| Formula | Space group | System | measured | Method | Result |
|---|---|---|---|---|---|
| WMo3N4 | P-6m2 | - | - | LDA | lattice constant a 2.826 Å; lattice constant c 11.29 Å |
| ZnPtIn | No. 74 | - | - | PBEsol | lattice constant a 5.083 Å; lattice constant b 5.465 Å; lattice constant c 7.248 Å; density 12.38 g/cm³; mean distance to the nearest neighbour 2.720 Å; mean distance from In to its 16 nearest neighbours 3.098 Å |
| W2TiTa | No. 10 | - | - | PBEsol | lattice constant a 2.773 Å; lattice constant b 4.475 Å; lattice constant c 5.263 Å; β of the conventional cell 99.66 ° |
| ordered W0.5Mo0.5O3 | No. 99 | - | - | PBE | lattice constant a 5.324 Å; lattice constant c 4.078 Å |
| NbHfCN | No. 160 | Si(C) defect, under +1.5% of biaxial strain in the (0001) plane, 1 in 7 | - | PBEsol | lattice constant a 3.211 Å; lattice constant c 15.73 Å; mean distance from the doped site to its 6 nearest neighbours 2.450 Å; change in volume per atom 2.101 % |
| TaCrO4 | No. 119 | - | - | PBE | lattice constant a 3.923 Å; lattice constant c 9.577 Å; density 6.690 g/cm³; mean distance to the nearest neighbour 1.993 Å; mean distance from Ta to its 6 nearest neighbours 1.993 Å |
| B3 BeSe | - | - | a = 5.139 Å (sphalerite, 298 K) | PBEsol | lattice constant a 5.141 Å |
| Ta3CN2 | Imm2 | Si substituting for C (site 2 of 2), 16.7% Si | - | PBEsol | lattice constant a 2.989 Å; lattice constant b 5.779 Å; lattice constant c 15.50 Å; mean distance from the doped site to its 6 nearest neighbours 2.377 Å; change in volume per atom 2.880 % |
| ordered InP0.8As0.2 | No. 160 | S(P) defect (site 1 of 4), 8.33% S | - | PBEsol | lattice constant a 4.209 Å; lattice constant c 51.31 Å; mean distance from the doped site to its 4 nearest neighbours 2.638 Å; change in volume per atom 1.253 % |
| YCl | - | sheet | - | PBEsol | lattice constant a 3.661 Å; height between the outermost atoms 6.318 Å |
| alpha-GeTe | No. 160 | Sb(Ge) defect, 6.25% Sb | - | PBE | lattice constant a 4.237 Å; lattice constant c 10.96 Å; mean distance from the doped site to its 3 nearest neighbours 3.069 Å; change in volume per atom 0.818 % |
| Ti2CN | P4/mmm | Nb substituting for Ti (next to 4 C and 2 N), 1 in 16 | - | PBE | lattice constant a 3.043 Å; lattice constant c 4.295 Å; mean distance from the doped site to its 6 nearest neighbours 2.178 Å; change in volume per atom 0.836 % |
| marcasite-type RuAs2 | Pnnm | - | a = 5.41, b = 6.17 Å (on the paper's own axes) | r2SCAN | lattice constant a 5.435 Å; lattice constant b 6.202 Å; lattice constant c 3.001 Å |
| SnCs2BrI5 | No. 107 | - | - | PBEsol | lattice constant a 8.125 Å; lattice constant c 11.43 Å |
| TiVO4 | I-4m2 | - | - | PBE | lattice constant a 3.770 Å; lattice constant c 9.563 Å; density 3.978 g/cm³; mean distance to the nearest neighbour 1.928 Å; shortest distance between two atoms 1.921 Å |
| delta-MoN | No. 186 | S(N) defect (site 2 of 2), 1 in 16 | - | PBE | lattice constant a 5.794 Å; lattice constant c 5.731 Å; mean distance from the doped site to its 6 nearest neighbours 2.373 Å; change in volume per atom 2.774 % |
| andalusite (Al2SiO5) | - | Ge(Al) defect (6-fold site), 1 in 8 | - | PBEsol | lattice constant a 7.835 Å; lattice constant b 7.969 Å; lattice constant c 5.665 Å; mean distance from the doped site to its 6 nearest neighbours 2.082 Å; change in volume per atom 2.571 % |
| Al4In2PAs5 | No. 156 | - | - | PBEsol | lattice constant a 3.785 Å; lattice constant c 18.66 Å |
| HfC | No. 186 | vanadium-for-hafnium substitution (3-fold site), 6.25% V | - | PBEsol | lattice constant a 3.738 Å; lattice constant c 9.512 Å; mean distance from the doped site to its 3 nearest neighbours 1.952 Å; change in volume per atom 1.348 % |
| Li16Nb2N8O | R-3 | - | a = 5.984 Å (single crystal, single-crystal diffraction) | PBE | lattice constant a 5.974 Å; lattice constant c 25.44 Å |
| Zn2SO | No. 123 | - | - | PBEsol | lattice constant a 3.350 Å; lattice constant c 4.585 Å; density 5.770 g/cm³; mean distance to the nearest neighbour 2.292 Å; shortest distance between two atoms 2.292 Å |
| Al3YO6 | No. 146 | - | - | r2SCAN | lattice constant a 5.019 Å; lattice constant c 13.18 Å |
| ordered Na0.25Li1.75O | No. 215 | Ag(Na) defect, 1 in 4 | - | PBE | lattice constant a 4.802 Å; mean distance from the doped site to its 10 nearest neighbours 2.363 Å; change in volume per atom 1.237 % |
| ordered Si0.5Sn0.5 | No. 156 | Al(Si) defect (site 2 of 3), 8.33% Al | - | r2SCAN | lattice constant a 4.258 Å; lattice constant c 10.46 Å; mean distance from the doped site to its 4 nearest neighbours 2.638 Å; change in volume per atom 0.773 % |